formula  symmetry  system  theory  V/N [Å^3/atom]  expt.
chalcopyrite copper indium disulfide  -  -  B3LYP  23  volume = 21.20 Å³/atom (diffraction)
Ge₂Si₅Sn  I4̄2m  -  HSE  22  -
TeTi₅  Cmmm  P = 12 GPa  PET-OMAD-S (machine-learned potential)  16  -
CSi₂Sn₅  P3m1  -  optB86b-vdW  27  -
Al₂Fe₃Sn  P4/mmm  -  PET-OMat-S (machine-learned potential)  13  -
magnesium thioaluminate  R3̄m  -  DFT-LDA  20  MgAl2S4 (Pnma): volume = 19.10 Å³/atom (diffraction)
La₄O₃Se  Pm3̄m  -  optPBE-vdW  21  -
BaRuP  P4/nmm  -  mBEEF  27  -
HfNiPb  F4̄3m  -  PET-OMat-S (machine-learned potential)  20  -
O₂PbZn  Pnma  P = 8 GPa  PET-OMat-S (machine-learned potential)  14  -
Mo₂NbNi₃Ru₃W₃  P1̄  -  BEEF-vdW  14  -
Ba₃CdMg₃Pd₃Zn₂  Cm  -  GGA-PBEsol  26  -